Relaxed structures from a DFT study of Bi on Se's site in As2Se3 (P21/c)

They can include metastable forms and reference structures, such as a clean host or a free molecule. Learned potentials proposed many of the starting structures, and made any amorphous part.

A periodic cell (As24BiSe35, charge -1), relaxed in r2SCAN+rVV10:
60
Lattice="0 9.9959 0 0.1042 0 12.0943 12.9675 0 0.0064" pbc="T T T"
As 8.107 6.784 0.098
As 3.877 6.791 0.19
As 12.415 6.767 0.183
Se 0.164 8.802 1.217
Se 4.512 8.835 1.236
Se 8.739 8.82 1.171
Se 10.548 2.004 1.426
Se 1.923 2.03 1.463
Se 6.217 2.038 1.464
Se 6.611 5.911 1.85
Se 2.321 5.933 1.887
Se 10.9 5.928 1.903
As 1.676 8.016 2.915
As 6.075 8.014 2.892
As 10.311 8.063 2.861
As 9.114 2.996 3.12
As 0.495 3.037 3.18
As 4.815 3.052 3.186
Se 4.221 0.927 4.178
Se 8.54 0.894 4.167
Se 12.854 0.913 4.178
Se 4.64 7.024 4.615
Se 8.926 7.085 4.583
Se 10.707 3.818 4.743
Se 0.208 6.988 4.664
Se 2.036 3.815 4.878
Se 6.387 3.813 4.863
As 7.039 1.744 5.881
As 2.717 1.755 5.903
As 11.31 1.764 5.861
As 1.637 8.229 6.231
As 6.074 8.238 6.192
As 10.359 8.35 6.17
Bi 10.952 5.896 7.182
Se 6.771 6.195 7.217
Se 2.357 6.203 7.291
Se 12.758 2.909 7.498
Se 4.123 2.963 7.511
Se 8.444 2.961 7.498
Se 4.552 9.093 7.9
Se 8.804 9.17 7.886
Se 0.17 9.069 7.963
As 8.407 6.988 8.831
As 3.98 6.989 8.929
As 12.662 6.937 9.053
As 2.725 1.943 9.238
As 7.039 1.941 9.224
As 11.359 1.923 9.244
Se 2.138 4.075 10.22
Se 6.451 4.078 10.204
Se 10.793 4.069 10.212
Se 6.855 8.018 10.608
Se 2.614 8.016 10.668
Se 11.136 7.96 10.678
Se 4.29 1.183 10.924
Se 8.587 1.19 10.92
Se 12.945 1.183 10.919
As 9.259 3.249 11.935
As 0.629 3.25 11.946
As 4.94 3.259 11.932

A periodic cell (As24BiSe35, charge +1), relaxed in r2SCAN+rVV10 with forces of up to 0.10 eV/Å left:
60
Lattice="0 9.9959 0 0.1042 0 12.0943 12.9675 0 0.0064" pbc="T T T"
As 3.818 6.788 0.096
As 8.153 6.78 0.114
As 12.486 6.732 0.166
Se 4.471 8.833 1.146
Se 8.804 8.845 1.117
Se 0.124 8.805 1.194
Se 1.954 1.976 1.496
Se 6.268 2.062 1.493
Se 10.484 2.125 1.553
Se 2.326 5.915 1.821
Se 6.598 5.928 1.795
Se 10.9 5.913 1.827
As 1.715 8.017 2.832
As 6.046 8.048 2.811
As 10.308 8.032 2.83
As 0.569 3.05 3.192
As 4.821 3.066 3.193
As 9.092 3.199 3.256
Se 4.26 0.937 4.192
Se 12.831 0.975 4.239
Se 8.634 1.057 4.229
Se 0.326 6.963 4.549
Se 4.62 7.042 4.517
Se 8.843 7.001 4.465
Se 2.101 3.817 4.892
Se 6.363 3.84 4.892
Se 10.876 3.968 4.874
As 2.756 1.757 5.93
As 7.005 1.764 5.908
As 11.35 1.847 5.941
As 10.347 8.033 6.107
As 5.999 8.272 6.126
As 1.685 8.227 6.152
Se 2.408 6.195 7.207
Se 6.62 6.215 7.187
Se 4.159 2.975 7.541
Se 8.389 2.934 7.555
Se 12.778 3.058 7.578
Bi 10.581 5.587 7.552
Se 0.083 8.952 7.824
Se 8.925 9.1 7.756
Se 4.504 9.121 7.858
As 8.172 7.079 8.801
As 12.738 6.832 8.947
As 3.936 7.015 8.898
As 7 1.937 9.292
As 2.759 1.957 9.26
As 11.372 1.98 9.321
Se 6.463 4.084 10.243
Se 2.162 4.072 10.263
Se 10.859 4.101 10.38
Se 11.218 7.848 10.576
Se 2.529 8.034 10.604
Se 6.85 8.009 10.6
Se 8.648 1.189 10.92
Se 12.939 1.154 10.943
Se 4.312 1.195 10.95
As 0.667 3.202 11.987
As 4.947 3.27 11.975
As 9.182 3.251 11.997

A periodic cell (As24BiSe35, charge +3), relaxed in r2SCAN+rVV10 with forces of up to 0.13 eV/Å left:
60
Lattice="0 9.9959 0 0.1042 0 12.0943 12.9675 0 0.0064" pbc="T T T"
As 3.762 6.633 0.114
As 8.03 6.832 0.094
As 12.462 6.578 0.441
Se 8.677 8.911 1.062
Se 0.214 8.707 1.307
Se 4.003 8.787 1.302
Se 1.934 1.894 1.475
Se 6.362 2.034 1.502
Se 10.471 2.181 1.488
Se 6.407 6.008 1.756
Se 2.378 5.759 1.88
Se 10.689 5.949 1.937
As 2.017 8.008 2.727
As 10.131 8.13 2.809
As 5.946 8.094 2.863
As 8.982 3.173 3.13
As 0.554 2.976 3.168
As 4.835 2.976 3.18
Se 4.319 0.849 4.208
Se 12.73 0.94 4.209
Se 8.656 1.098 4.231
Se 8.592 7.124 4.432
Se 4.63 7.063 4.592
Se 10.869 3.982 4.806
Se 0.114 6.828 4.795
Se 2.111 3.744 4.851
Se 6.326 3.874 4.857
As 2.735 1.688 5.894
As 11.323 1.88 5.949
As 7.091 1.891 5.951
As 10.078 8.295 6.004
As 1.644 8.089 6.178
As 5.977 8.372 6.201
Bi 11.457 5.957 6.842
Se 2.47 6.089 7.241
Se 6.471 6.249 7.241
Se 4.139 2.905 7.505
Se 12.883 2.927 7.541
Se 8.483 3.171 7.506
Se 12.947 8.726 7.913
Se 4.384 9.146 7.882
Se 8.784 9.058 7.864
As 4.056 6.965 8.841
As 8.085 6.989 8.888
As 7.098 2.093 9.213
As 2.817 1.886 9.274
As 11.393 1.983 9.262
As 0.365 6.922 9.455
Se 6.453 4.175 10.248
Se 10.938 4.155 10.209
Se 2.242 3.989 10.309
Se 2.403 8.03 10.57
Se 6.731 8.053 10.601
Se 11.443 7.772 10.727
Se 12.903 1.099 10.926
Se 4.49 1.165 10.893
Se 8.679 1.315 10.866
As 9.294 3.395 11.869
As 0.652 3.12 11.966
As 5.016 3.219 11.981

A periodic cell (As24BiSe35, atomic moments summing to 0.7 μB), relaxed in r2SCAN+rVV10:
60
Lattice="0 9.9959 0 0.1042 0 12.0943 12.9675 0 0.0064" pbc="T T T"
As 8.131 6.752 0.129
As 12.451 6.745 0.203
As 3.838 6.767 0.174
Se 8.761 8.816 1.147
Se 0.156 8.805 1.221
Se 4.471 8.816 1.216
Se 10.521 2.021 1.44
Se 1.939 2.015 1.463
Se 6.231 2.036 1.462
Se 2.305 5.906 1.883
Se 6.614 5.917 1.856
Se 10.903 5.929 1.897
As 1.698 8.013 2.894
As 6.054 8.025 2.879
As 10.307 8.064 2.86
As 9.1 3.049 3.132
As 0.514 3.035 3.172
As 4.821 3.058 3.178
Se 4.248 0.93 4.176
Se 8.562 0.937 4.159
Se 12.862 0.915 4.175
Se 0.266 6.997 4.624
Se 4.634 7.024 4.591
Se 8.891 7.075 4.557
Se 10.737 3.828 4.762
Se 2.056 3.809 4.868
Se 6.389 3.827 4.858
As 2.738 1.757 5.9
As 7.035 1.758 5.872
As 11.327 1.766 5.86
As 1.66 8.236 6.225
As 6.035 8.252 6.181
As 10.352 8.264 6.162
Se 6.717 6.209 7.222
Bi 10.834 5.791 7.338
Se 2.368 6.194 7.262
Se 12.767 2.93 7.5
Se 4.137 2.971 7.508
Se 8.441 2.954 7.497
Se 0.144 9.03 7.936
Se 4.53 9.09 7.904
Se 8.844 9.139 7.858
As 3.954 6.979 8.927
As 8.267 7.034 8.882
As 12.722 6.904 9.05
As 2.74 1.947 9.23
As 11.365 1.935 9.25
As 7.027 1.951 9.219
Se 2.142 4.067 10.222
Se 6.465 4.081 10.207
Se 10.815 4.067 10.258
Se 6.818 7.981 10.642
Se 11.179 7.907 10.659
Se 2.587 8.013 10.656
Se 4.299 1.186 10.92
Se 8.603 1.175 10.887
Se 12.946 1.171 10.914
As 9.224 3.229 11.934
As 4.948 3.257 11.933
As 0.639 3.23 11.951

A periodic cell (As24BiSe35, charge +2, atomic moments summing to 0.7 μB), relaxed in r2SCAN+rVV10 with forces of up to 0.10 eV/Å left:
60
Lattice="0 9.9959 0 0.1042 0 12.0943 12.9675 0 0.0064" pbc="T T T"
As 3.805 6.751 0.091
As 8.145 6.784 0.125
As 12.474 6.671 0.196
Se 4.425 8.823 1.119
Se 8.792 8.854 1.119
Se 0.13 8.773 1.159
Se 1.953 1.948 1.502
Se 6.286 2.052 1.501
Se 10.468 2.139 1.568
Se 2.33 5.891 1.825
Se 6.569 5.939 1.795
Se 10.873 5.913 1.846
As 1.73 8.01 2.806
As 10.296 8.048 2.835
As 6.012 8.069 2.792
As 0.578 3.043 3.187
As 4.833 3.066 3.194
As 9.043 3.197 3.256
Se 4.305 0.937 4.211
Se 12.803 0.983 4.24
Se 8.632 1.065 4.257
Se 0.337 6.963 4.529
Se 8.825 7.01 4.466
Se 4.61 7.061 4.524
Se 2.114 3.809 4.878
Se 6.373 3.877 4.881
Se 10.858 4.005 4.883
As 2.776 1.76 5.927
As 7.013 1.819 5.922
As 11.333 1.867 5.934
As 10.361 7.968 6.115
As 1.709 8.202 6.115
As 5.99 8.296 6.136
Se 2.372 6.17 7.207
Se 6.619 6.226 7.177
Se 4.165 2.991 7.536
Bi 10.597 5.436 7.529
Se 8.42 2.987 7.573
Se 12.776 3.073 7.583
Se 0.077 8.987 7.789
Se 8.971 9.077 7.758
Se 4.476 9.117 7.87
As 8.181 7.065 8.792
As 3.931 6.988 8.873
As 12.795 6.958 8.978
As 2.782 1.956 9.252
As 7.004 1.978 9.304
As 11.357 1.988 9.337
Se 2.18 4.057 10.278
Se 6.462 4.112 10.266
Se 10.865 4.108 10.404
Se 11.257 7.885 10.584
Se 2.465 7.971 10.575
Se 6.855 7.992 10.595
Se 4.368 1.186 10.915
Se 8.644 1.2 10.919
Se 12.934 1.155 10.938
As 0.677 3.187 11.995
As 4.955 3.253 11.988
As 9.164 3.26 12.012

A periodic cell (As24BiSe35, charge +5), relaxed in r2SCAN+rVV10 with forces of up to 0.12 eV/Å left:
60
Lattice="0 9.9959 0 0.1042 0 12.0943 12.9675 0 0.0064" pbc="T T T"
As 3.668 6.775 0.12
As 8.114 6.721 0.171
As 12.433 6.619 0.33
Se 4.24 8.886 1.105
Se 8.78 8.759 1.228
Se 12.965 8.743 1.28
Se 2.098 1.972 1.473
Se 6.341 2.113 1.458
Se 10.533 2.061 1.489
Se 6.366 5.974 1.723
Se 2.257 5.916 1.856
Se 10.812 5.81 1.956
As 5.854 8.11 2.746
As 10.392 7.993 2.845
As 1.655 8.025 2.89
As 0.7 3.043 3.144
As 4.947 3.222 3.149
As 9.105 3.051 3.178
Se 8.491 0.903 4.138
Se 0.054 0.935 4.181
Se 4.554 1.069 4.231
Se 4.537 7.1 4.53
Se 0.231 6.987 4.583
Se 2.212 3.87 4.832
Se 10.896 3.859 4.77
Se 6.537 3.964 4.831
Se 8.976 7.062 4.767
As 6.86 1.801 5.76
As 11.495 1.764 5.815
As 2.882 1.852 5.904
As 9.985 8.848 5.897
As 5.919 8.307 6.134
As 1.606 8.197 6.164
Se 2.369 6.185 7.218
Se 6.473 6.251 7.248
Se 8.585 2.699 7.527
Se 4.255 3.09 7.499
Bi 10.319 4.773 7.504
Se 12.67 3.114 7.566
Se 12.74 8.782 7.728
Se 4.424 9.202 7.837
Se 8.858 9.124 7.956
As 8.12 6.976 8.832
As 3.87 7.089 8.864
As 2.906 2.01 9.197
As 0.178 7.066 9.33
As 6.964 1.926 9.363
As 11.424 1.854 9.413
Se 6.591 4.136 10.227
Se 10.921 4.044 10.344
Se 2.274 4.071 10.267
Se 2.262 8.16 10.488
Se 6.869 7.967 10.635
Se 11.315 7.865 10.684
Se 4.582 1.231 10.81
Se 0.102 1.12 10.944
Se 8.623 1.136 10.955
As 5.034 3.321 11.942
As 0.784 3.186 11.974
As 9.153 3.216 11.99

A periodic cell (As24BiSe35, charge +4, atomic moments summing to 0.5 μB), relaxed in r2SCAN+rVV10:
60
Lattice="0 9.9959 0 0.1042 0 12.0943 12.9675 0 0.0064" pbc="T T T"
As 3.741 6.736 0.183
As 8.14 6.798 0.167
As 12.49 6.622 0.342
Se 8.829 8.845 1.187
Se 4.312 8.855 1.15
Se 0.125 8.742 1.256
Se 10.438 2.191 1.433
Se 2.012 1.981 1.455
Se 6.28 2.126 1.472
Se 6.509 5.994 1.797
Se 2.327 5.893 1.931
Se 10.82 5.883 1.922
As 5.962 8.129 2.792
As 1.714 8.017 2.923
As 10.357 8.041 2.879
As 0.609 3.036 3.14
As 8.953 3.165 3.1
As 4.843 3.163 3.179
Se 12.863 0.923 4.13
Se 8.557 1.022 4.098
Se 4.395 0.998 4.178
Se 0.308 6.978 4.636
Se 4.649 7.108 4.572
Se 8.835 7.091 4.593
Se 10.82 3.899 4.694
Se 2.111 3.806 4.861
Se 6.422 3.931 4.859
As 11.276 1.725 5.716
As 6.95 1.79 5.761
As 2.807 1.761 5.884
As 1.755 8.196 6.167
As 10.333 8.179 6.158
As 6.052 8.302 6.175
Se 2.472 6.167 7.227
Bi 10.263 4.841 7.342
Se 6.612 6.237 7.286
Se 8.496 2.717 7.53
Se 4.189 3.004 7.484
Se 12.532 3.088 7.482
Se 0.155 8.976 7.877
Se 8.962 9.062 7.901
Se 4.515 9.162 7.885
As 3.983 7.035 8.887
As 8.186 7.032 8.936
As 2.824 1.982 9.2
As 0.291 7.109 9.321
As 6.825 1.921 9.362
As 11.316 1.885 9.371
Se 2.226 4.065 10.244
Se 6.453 4.145 10.197
Se 10.846 4.085 10.272
Se 2.392 8.096 10.565
Se 11.423 7.881 10.673
Se 6.834 8.023 10.665
Se 4.511 1.229 10.836
Se 8.531 1.201 10.931
Se 12.965 1.168 10.933
As 9.09 3.316 11.903
As 0.715 3.216 11.958
As 4.956 3.332 11.96

A periodic cell (As24BiSe35, charge -1), relaxed in r2SCAN+rVV10:
60
Lattice="0 9.9959 0 0.1042 0 12.0943 12.9675 0 0.0064" pbc="T T T"
As 3.832 6.738 0.121
As 12.431 6.687 0.118
As 8.165 6.769 0.151
Se 0.126 8.754 1.168
Se 4.47 8.803 1.155
Se 8.831 8.84 1.171
Se 1.959 2.115 1.44
Se 6.177 2.047 1.487
Se 10.631 1.953 1.563
Se 2.316 5.878 1.815
Se 10.916 5.889 1.839
Se 6.651 5.943 1.877
As 1.707 7.994 2.836
As 10.391 8.039 2.845
As 6.035 8.066 2.847
As 0.516 3.171 3.139
As 4.753 3.033 3.211
As 9.185 2.977 3.245
Bi 12.903 0.679 4.086
Se 4.165 0.886 4.135
Se 8.564 0.891 4.288
Se 0.325 6.964 4.574
Se 4.633 7.05 4.571
Se 8.962 7.046 4.571
Se 2.057 3.817 4.886
Se 6.359 3.805 4.855
Se 10.697 3.782 4.929
As 2.549 1.66 5.801
As 6.999 1.783 5.948
As 11.32 1.742 6.062
As 1.71 8.239 6.163
As 10.35 8.236 6.205
As 6.027 8.264 6.192
Se 2.4 6.171 7.217
Se 6.682 6.195 7.217
Se 11.034 6.174 7.225
Se 4.136 2.939 7.477
Se 8.367 3.025 7.552
Se 12.791 2.988 7.579
Se 0.203 9.079 7.886
Se 4.511 9.1 7.902
Se 8.851 9.084 7.928
As 3.941 6.961 8.889
As 8.25 6.953 8.899
As 12.595 6.958 8.899
As 2.739 1.974 9.175
As 6.97 2.035 9.278
As 11.386 2.014 9.295
Se 2.177 4.101 10.169
Se 6.44 4.139 10.301
Se 10.769 4.122 10.316
Se 2.527 7.957 10.615
Se 6.858 7.975 10.624
Se 11.176 7.974 10.613
Se 4.277 1.209 10.905
Se 8.576 1.229 10.94
Se 12.95 1.229 10.964
As 0.681 3.303 11.932
As 9.279 3.231 12.029
As 4.88 3.26 11.97

A periodic cell (As24BiSe35, charge +1), relaxed in r2SCAN+rVV10 with forces of up to 0.16 eV/Å left:
60
Lattice="0 9.9959 0 0.1042 0 12.0943 12.9675 0 0.0064" pbc="T T T"
As 3.85 6.644 0.164
As 8.078 6.687 0.153
As 12.464 6.713 0.17
Se 0.304 8.824 1.057
Se 4.542 8.761 1.099
Se 8.717 8.773 1.145
Se 2.046 1.982 1.407
Se 6.254 1.996 1.461
Se 10.527 2.065 1.502
Se 6.599 5.89 1.927
Se 10.976 5.914 1.909
Se 2.325 5.95 1.964
As 2.024 8.24 2.674
As 6.036 8.039 2.882
As 10.224 7.988 2.85
As 0.602 2.947 3.105
As 4.82 2.998 3.158
As 9.123 3.057 3.251
Bi 12.274 0.562 3.818
Se 4.252 0.878 4.18
Se 8.542 0.917 4.226
Se 8.858 6.982 4.603
Se 4.564 7.09 4.597
Se 0.357 7.934 4.56
Se 2.028 3.753 4.819
Se 6.351 3.799 4.848
Se 10.775 3.708 4.886
As 2.749 1.741 5.893
As 7.004 1.777 5.945
As 11.22 1.69 6.152
As 6.028 8.244 6.223
As 10.24 8.223 6.221
As 1.887 8.545 6.434
Se 2.257 6.276 7.127
Se 6.697 6.145 7.174
Se 11.036 6.197 7.21
Se 4.154 2.945 7.481
Se 12.813 2.922 7.528
Se 8.375 3.018 7.536
Se 4.579 8.986 8.042
Se 8.785 9.043 7.974
Se 0.174 9.158 8.052
As 3.894 6.809 8.856
As 8.225 6.878 8.905
As 12.568 6.972 8.92
As 2.737 1.95 9.22
As 7.024 1.95 9.254
As 11.413 2.012 9.297
Se 2.212 4.097 10.175
Se 6.449 4.07 10.242
Se 10.808 4.135 10.284
Se 2.553 7.837 10.629
Se 6.77 7.865 10.614
Se 11.156 7.946 10.676
Se 4.299 1.168 10.896
Se 8.629 1.2 10.908
Se 12.983 1.251 10.962
As 9.237 3.275 11.92
As 4.942 3.217 11.959
As 0.75 3.285 11.969

A periodic cell (As24BiSe35, charge +3), relaxed in r2SCAN+rVV10 with forces of up to 0.16 eV/Å left:
60
Lattice="0 9.9959 0 0.1042 0 12.0943 12.9675 0 0.0064" pbc="T T T"
As 3.816 6.723 0.16
As 8.041 6.7 0.178
As 12.423 6.901 0.241
Se 4.5 8.805 1.154
Se 8.684 8.757 1.191
Se 0.363 9.028 1.232
Se 2.258 2.069 1.293
Se 10.596 1.855 1.486
Se 6.249 2.01 1.473
Se 6.541 5.873 1.909
Se 11 5.933 1.925
Se 2.296 5.977 1.94
As 10.145 7.935 2.903
As 5.998 8.011 2.897
As 2.054 8.161 2.896
As 0.678 2.854 2.971
As 9.197 2.894 3.146
As 4.866 3.095 3.196
Bi 12.147 0.438 3.393
Se 8.499 0.836 4.198
Se 4.383 0.933 4.186
Se 4.54 7.032 4.615
Se 0.329 7.589 4.556
Se 10.977 3.581 4.729
Se 8.837 6.929 4.666
Se 1.96 3.638 4.81
Se 6.497 3.841 4.819
As 2.861 1.708 5.91
As 6.993 1.758 5.869
As 5.985 8.232 6.225
As 10.275 8.202 6.212
As 10.709 1.968 6.431
As 1.759 8.448 6.375
Se 6.655 6.166 7.24
Se 11.013 6.176 7.241
Se 2.23 6.251 7.206
Se 4.245 3.044 7.42
Se 8.538 3.027 7.439
Se 12.508 2.985 7.629
Se 4.509 9.034 7.984
Se 8.802 9.049 7.953
Se 0.099 9.152 8.011
As 3.844 6.889 8.903
As 8.208 6.926 8.933
As 12.546 6.99 8.955
As 7.068 1.807 9.222
As 2.886 2.006 9.153
As 11.337 1.947 9.506
Se 2.341 4.142 10.106
Se 6.818 4.012 10.307
Se 10.664 4.112 10.335
Se 6.768 7.899 10.639
Se 2.505 7.94 10.658
Se 11.113 8.015 10.706
Se 4.547 1.19 10.759
Se 8.567 1.097 10.95
Se 0.139 1.317 10.967
As 8.904 3.342 11.783
As 0.897 3.379 11.917
As 5.011 3.213 11.954

A periodic cell (As24BiSe35, atomic moments summing to 0.7 μB), relaxed in r2SCAN+rVV10:
60
Lattice="0 9.9959 0 0.1042 0 12.0943 12.9675 0 0.0064" pbc="T T T"
As 3.836 6.742 0.116
As 12.437 6.725 0.124
As 8.141 6.771 0.148
Se 0.186 8.771 1.158
Se 4.452 8.806 1.165
Se 8.8 8.836 1.177
Se 1.953 2.098 1.444
Se 6.194 2.047 1.485
Se 10.59 2.019 1.541
Se 2.324 5.869 1.812
Se 6.631 5.942 1.873
Se 10.929 5.925 1.86
As 1.741 7.971 2.839
As 10.338 8.039 2.863
As 6.021 8.062 2.852
As 0.488 3.116 3.132
As 9.163 3.037 3.25
As 4.788 3.051 3.201
Bi 12.816 0.635 4.106
Se 4.191 0.918 4.165
Se 8.576 0.922 4.259
Se 0.321 6.962 4.564
Se 4.627 7.031 4.571
Se 8.938 7.044 4.59
Se 1.999 3.812 4.874
Se 6.358 3.811 4.877
Se 10.705 3.818 4.92
As 2.685 1.75 5.881
As 7.024 1.779 5.949
As 11.249 1.779 6.09
As 1.723 8.194 6.174
As 10.343 8.235 6.213
As 6.016 8.255 6.187
Se 2.381 6.147 7.227
Se 6.691 6.197 7.215
Se 11.026 6.181 7.24
Se 4.112 2.933 7.496
Se 8.371 3.033 7.56
Se 12.786 2.969 7.572
Se 0.218 9.087 7.878
Se 4.491 9.079 7.897
Se 8.844 9.089 7.927
As 3.943 6.948 8.894
As 8.246 6.961 8.905
As 12.586 6.978 8.906
As 2.698 1.958 9.229
As 7.013 1.991 9.287
As 11.381 1.996 9.297
Se 2.163 4.106 10.176
Se 6.444 4.103 10.283
Se 10.764 4.105 10.313
Se 2.526 7.953 10.608
Se 6.842 7.98 10.624
Se 11.173 7.997 10.621
Se 4.27 1.208 10.918
Se 8.602 1.211 10.951
Se 12.947 1.233 10.971
As 0.674 3.305 11.946
As 9.261 3.248 12.017
As 4.894 3.263 11.972

A periodic cell (As24BiSe35, charge +2, atomic moments summing to 0.6 μB), relaxed in r2SCAN+rVV10:
60
Lattice="0 9.9959 0 0.1042 0 12.0943 12.9675 0 0.0064" pbc="T T T"
As 3.808 6.665 0.164
As 8.056 6.677 0.166
As 12.468 6.812 0.213
Se 4.487 8.774 1.129
Se 8.682 8.757 1.173
Se 0.295 8.95 1.151
Se 2.096 2.017 1.366
Se 6.273 1.998 1.455
Se 10.587 2.063 1.464
Se 6.555 5.869 1.915
Se 10.996 5.913 1.907
Se 2.287 5.962 1.965
As 2.045 8.223 2.751
As 10.16 7.934 2.871
As 5.995 8.011 2.886
As 0.593 2.811 3.088
As 4.861 3.028 3.159
As 9.172 3.062 3.172
Bi 12.172 0.382 3.692
Se 4.287 0.9 4.158
Se 8.599 0.944 4.181
Se 8.829 6.929 4.634
Se 4.528 7.044 4.599
Se 0.337 7.809 4.557
Se 1.964 3.702 4.812
Se 6.424 3.799 4.838
Se 10.879 3.811 4.781
As 2.796 1.731 5.886
As 7.038 1.746 5.899
As 11.176 1.875 6.097
As 5.985 8.214 6.222
As 10.251 8.169 6.218
As 1.839 8.498 6.427
Se 6.632 6.127 7.214
Se 2.231 6.245 7.161
Se 11.025 6.155 7.248
Se 8.469 2.932 7.503
Se 4.191 2.974 7.456
Se 12.77 2.95 7.534
Se 4.527 8.986 8.017
Se 8.785 8.993 7.953
Se 0.135 9.145 8.037
As 3.853 6.826 8.888
As 8.19 6.855 8.919
As 12.565 6.967 8.947
As 7.065 1.88 9.22
As 2.79 1.967 9.193
As 11.409 1.935 9.306
Se 6.576 4.021 10.224
Se 2.238 4.105 10.155
Se 10.768 4.064 10.247
Se 2.514 7.889 10.646
Se 6.763 7.856 10.627
Se 11.14 7.96 10.694
Se 8.644 1.101 10.89
Se 4.358 1.177 10.86
Se 13.028 1.255 10.941
As 5.004 3.221 11.927
As 9.195 3.208 11.868
As 0.769 3.306 11.936

A periodic cell (As24BiSe35, charge -1), relaxed in r2SCAN+rVV10:
60
Lattice="0 9.9959 0 0.1042 0 12.0943 12.9675 0 0.0064" pbc="T T T"
As 3.852 6.758 0.105
As 8.148 6.774 0.125
As 12.431 6.778 0.115
Se 0.107 8.829 1.111
Se 4.554 8.798 1.132
Se 8.786 8.795 1.191
Se 6.226 2.044 1.478
Se 10.554 2.036 1.475
Se 1.911 2.061 1.496
Se 10.932 5.891 1.844
Se 2.291 5.969 1.804
Se 6.639 5.896 1.856
As 1.647 8.043 2.814
As 6.056 8.015 2.847
As 10.443 8.016 2.883
As 9.125 3.023 3.189
As 0.493 3.066 3.23
As 4.816 3.057 3.198
Se 4.241 0.92 4.178
Se 8.543 0.903 4.187
Se 12.898 0.89 4.208
Bi 12.957 6.685 4.572
Se 8.995 7.036 4.582
Se 4.6 7.054 4.56
Se 10.681 3.749 4.898
Se 2.01 3.833 4.931
Se 6.386 3.817 4.873
As 2.745 1.706 5.915
As 11.389 1.69 5.926
As 7.039 1.755 5.911
As 1.636 8.24 6.202
As 10.45 8.197 6.178
As 6.044 8.253 6.15
Se 6.681 6.202 7.205
Se 11.006 6.143 7.29
Se 2.383 6.249 7.261
Se 12.78 2.938 7.524
Se 4.139 2.964 7.514
Se 8.449 2.961 7.521
Se 4.574 9.127 7.886
Se 8.827 9.106 7.879
Se 0.161 9.101 7.965
As 4.007 7.017 8.901
As 8.247 7.003 8.88
As 12.561 6.987 8.948
As 7.047 1.948 9.245
As 2.738 1.963 9.239
As 11.376 1.95 9.258
Se 2.159 4.093 10.231
Se 6.476 4.084 10.23
Se 10.772 4.079 10.232
Se 2.565 7.991 10.611
Se 6.836 7.987 10.614
Se 11.102 7.977 10.628
Se 4.292 1.192 10.932
Se 8.609 1.175 10.93
Se 12.948 1.21 10.94
As 9.252 3.243 11.949
As 4.948 3.261 11.944
As 0.643 3.274 11.96

A periodic cell (As24BiSe35, charge +1), relaxed in r2SCAN+rVV10:
60
Lattice="0 9.9959 0 0.1042 0 12.0943 12.9675 0 0.0064" pbc="T T T"
As 3.948 6.843 0.053
As 8.164 6.769 0.137
As 12.438 6.711 0.153
Se 0.153 8.714 1.229
Se 8.847 8.812 1.192
Se 4.459 8.873 1.194
Se 10.568 1.932 1.485
Se 1.879 2.017 1.457
Se 6.181 2.059 1.505
Se 2.409 5.832 1.671
Se 10.863 5.854 1.84
Se 6.612 5.961 1.841
As 1.776 7.822 2.804
As 10.326 7.959 2.898
As 6.041 8.08 2.851
As 0.364 2.971 3.063
As 9.127 2.959 3.168
As 4.914 3.253 3.191
Se 8.529 0.87 4.217
Se 4.004 1.234 4.232
Se 12.994 0.927 4.282
Se 2.024 4.176 4.545
Bi 0.165 6.372 4.647
Se 8.896 6.973 4.6
Se 4.634 7.07 4.569
Se 10.653 3.75 4.878
Se 6.517 3.882 4.869
As 11.376 1.726 5.932
As 7.04 1.794 5.915
As 2.618 2.126 5.997
As 1.72 8.131 6.228
As 10.329 8.162 6.21
As 6.035 8.276 6.182
Se 6.677 6.219 7.239
Se 2.505 6.131 7.269
Se 10.935 6.106 7.296
Se 8.47 2.954 7.535
Se 12.71 3 7.54
Se 4.133 3.143 7.564
Se 0.182 8.995 7.911
Se 4.518 9.123 7.878
Se 8.885 9.078 7.923
As 12.546 6.903 8.937
As 4.062 7.015 8.927
As 8.243 6.967 8.92
As 2.691 2.049 9.245
As 11.356 1.911 9.264
As 7.057 1.957 9.255
Se 10.779 4.03 10.265
Se 2.078 4.129 10.277
Se 6.514 4.079 10.266
Se 11.151 7.932 10.649
Se 2.569 7.991 10.585
Se 6.888 8.033 10.63
Se 12.968 1.139 10.895
Se 4.261 1.24 10.902
Se 8.612 1.15 10.93
As 0.561 3.217 11.939
As 9.277 3.195 11.983
As 4.935 3.287 11.953

A periodic cell (As24BiSe35, charge +1, atomic moments summing to 1.3 μB), relaxed in r2SCAN+rVV10 with forces of up to 0.18 eV/Å left:
60
Lattice="0 9.9959 0 0.1042 0 12.0943 12.9675 0 0.0064" pbc="T T T"
As 12.454 6.687 0.111
As 3.851 6.751 0.08
As 8.143 6.718 0.164
Se 8.837 8.783 1.148
Se 0.133 8.748 1.165
Se 4.315 8.808 1.256
Se 1.917 2.03 1.484
Se 6.212 2.047 1.489
Se 10.555 1.959 1.468
Se 2.318 5.813 1.749
Se 10.909 5.848 1.819
Se 6.581 5.95 1.875
As 1.758 7.918 2.718
As 10.367 7.971 2.853
As 5.998 8.072 2.864
As 0.423 2.989 3.152
As 9.12 2.969 3.165
As 4.847 3.107 3.206
Se 8.538 0.874 4.205
Se 12.906 0.88 4.231
Se 4.168 1.007 4.212
Se 8.931 7.017 4.58
Se 4.613 7.083 4.597
Bi 13.005 6.62 4.729
Se 1.921 3.939 4.824
Se 6.442 3.844 4.863
Se 10.665 3.754 4.867
As 11.38 1.728 5.932
As 7.048 1.784 5.915
As 2.696 1.867 5.943
As 1.707 8.29 6.231
As 6.036 8.302 6.191
As 10.323 8.256 6.18
Se 6.643 6.221 7.226
Se 11.097 6.186 7.196
Se 2.462 6.253 7.23
Se 8.47 2.978 7.518
Se 12.771 2.984 7.521
Se 4.122 3.054 7.521
Se 8.857 9.065 7.935
Se 4.567 9.163 7.925
Se 0.214 9.129 7.967
As 8.221 6.933 8.901
As 4.041 7.032 8.904
As 12.655 6.997 8.925
As 2.727 2.018 9.248
As 7.044 1.985 9.234
As 11.386 1.953 9.26
Se 2.135 4.124 10.258
Se 6.508 4.104 10.255
Se 10.795 4.069 10.251
Se 11.16 7.922 10.616
Se 2.552 7.986 10.612
Se 6.856 7.958 10.642
Se 4.301 1.234 10.922
Se 8.604 1.172 10.901
Se 12.979 1.188 10.913
As 0.623 3.246 11.961
As 9.274 3.208 11.959
As 4.954 3.287 11.956
